With SG4, we obtain for a (100)-oriented surface of Sr3In2Sn2 [Immm] (11.4 Å film) a work function of 3.50 eV.
With PBEsol, we obtain for a Ni-on-Co substitution in Y2RuCo [P4/mmm] (1 in 8) (remark: doubtful: two programs disagree under PBEsol) a largest spin moment on one atom of 0.471 μB.
With r2SCAN+D3(BJ)-ATM, we obtain for a (10-11)-oriented surface of Rh2ZnSn4 [R-3m] (7.4 Å film) a work function of 4.44 eV.
With PET-OMat-S (machine-learned potential), we obtain for Sn substituting for Ga (site 1 of 2) in Sc3GaO6 [R-3] (1 in 4) a substitution energy of 1.78 eV.
Calculations on a (010)-oriented surface of Mg2RhNiSb2 [Ibam] (18.6 Å film) with r²SCAN yield a work function of 3.84 eV.
With PET-MAD-S 1.6 (machine-learned potential), we obtain for Ta3TiNb10Pd2 [Pmmm] a formation energy of -0.05 eV/atom.
Calculations on the (100) surface of MgZnS2 [Pmn21] (11.7 Å film) with HSE03 yield a computed band gap of 3.83 eV.
Calculations on Hf2ZrRu3Ge2Si [Amm2] with HSE06 yield a formation energy of -1.01 eV/atom.
Calculations on a (11-20)-oriented surface of CaVGe3 [P6_3/mmc] (12.3 Å film) with HSE06 yield a work function of 4.55 eV.
With PBEsol, we obtain for a (010)-oriented surface of HgZn2SSe2 [Cm] (6.0 Å film) an ionization energy of 5.63 eV.
Calculations on a (010)-oriented surface of PbSn2Te3 [Immm] (6.3 Å film) with r²SCAN yield an electron affinity of 3.21 eV.
Calculations on Ge substituting for In in wolframite InTaO4 [P2/c] (1 in 4) with r²SCAN yield a lattice constant a of 4.838 Å, a lattice constant b of 5.731 Å, a lattice constant c of 5.174 Å, a mean distance from the doped site to its 6 nearest neighbours of 2.097 Å and a change in volume per atom of -1.211 %.
Calculations on a sheet of TeS2 [C2] (1 layer) with r2SCAN+D3(BJ) yield an electron affinity of 3.81 eV.
With optPBE-vdW, we obtain for Ag substituting for Ni in ilmenite NiTiO3 [R-3] (1 in 8) (remark: not the ground state) a net spin moment of the cell of 13 μB and a largest spin moment on one atom of 1.517 μB.
Calculations on CoFePdNi [P2/m] with HSE06 yield a density of states within about 0.4 eV of the Fermi level of 0.358 states/eV per atom, a spin polarisation near the Fermi level of -46.00 % and a largest spin moment on one atom of 3.401 μB.
Calculations on a (010)-oriented surface of Ga5Ge [Cmmm] (11.9 Å film) with PBEsol yield a surface energy of 0.65 J/m2.
Calculations on a (10-10)-oriented surface of MnNi3Ga2 [P-3m1] (3.5 Å film) with LDA yield a work function of 4.65 eV.
Calculations on a (101)-oriented surface of Sc4ZrCu5 [P4/mmm] (12.6 Å film) with r2SCAN+rVV10 yield a work function of 3.68 eV.
Calculations on N substituting for O in Li2CuO2 [C2/m] (1 in 12) with r2SCAN0 (remark: doubtful) yield a computed widest gap near the Fermi level of 2.248 eV.
With r²SCAN, we obtain for neutral interstitial Kr in orthorhombic CsPbCl3 [Pnma] (40-atom cell, from the pure elements) a formation energy of 0.68 eV.
With r2SCAN+D3(BJ), we obtain for a neutral Ge interstitial in ordered Sn0.5Ge0.5Se2 [Pc] (36-atom cell, from the pure elements) (remark: doubtful: it includes the strain energy of another functional's geometry) a formation energy of 1.19 eV.
Calculations on a Mo-on-Mn substitution in Mn3Co [P6_3/mmc] (1 in 18) with HSE06 yield a substitution energy of -1.59 eV.
Calculations on a (010)-oriented surface of Ca2MgPd2 [Immm] (11.7 Å film) with r2SCAN+rVV10 yield a density of states within about 0.2 eV of the Fermi level of 0.484 states/eV per atom.
Calculations on a neutral Ru-on-Al antisite defect (8-fold site) in Ru2CoAl3 [P4/nmm] (24-atom cell) with HSE06 yield a density of states within about 0.4 eV of the Fermi level of 0.378 states/eV per atom, a spin polarisation near the Fermi level of -5.27 % and a largest spin moment on one atom of 1.454 μB.
With OFR2, we obtain for a (010)-oriented surface of MgZn2S3 [Imm2] (5.8 Å film) an ionization energy of 6.31 eV.
With N12-SX, we obtain for a (100)-oriented surface of Cu2GaAsSe4 [I-42m] (14.2 Å film) an ionization energy of 4.67 eV.
Calculations on ordered Mg0.5Zn0.5Ag [P4/mmm] with LDA yield a volume of 15.7 Å³/atom. In the lab, Mg0.5Zn0.5Ag (Fm-3m) shows a volume of 16.78 Å³/atom (diffraction).
With HSE06, we obtain for Ba2Cd2Se3SO16 [P1] a computed band gap of 5.16 eV.
With HSE06, we obtain for a (010)-oriented surface of TaO2 [P2_1/c] (9.6 Å film) a mean distance to the nearest neighbour of 1.921 Å, a distance between the film's outermost nuclei of 9.432 Å and a shortest distance between two atoms of 1.834 Å.
Calculations on a neutral missing O atom (site 2 of 4) in Ti3SiO8 [P2/m] (48-atom cell) with r2SCAN+D3(BJ) yield a net spin moment of the cell of 2 μB and a largest spin moment on one atom of 0.297 μB.
Calculations on neutral interstitial H in V5Ga3 [I-4m2] (32-atom cell, V-rich) with PET-OMAD-S (machine-learned potential) (remark: doubtful: the cell's symmetry or starting geometry may have kept it from a lower structure) yield a formation energy of 0.00 eV.
Calculations on Sr4PoS3 [Pm-3m] with PBEsol yield a hole mass (harmonic mean over directions) of 0.355 m_e, a shear modulus (Hill average) of 28.76 GPa, a Young's modulus (Hill average) of 71.06 GPa, a highest zone-centre vibration of the computed cell of 190.0 cm⁻¹, an energy of mixing from SrPo and SrS in the Fm-3m structure of 124.8 meV/atom and a Poisson's ratio (Hill average) of 0.235.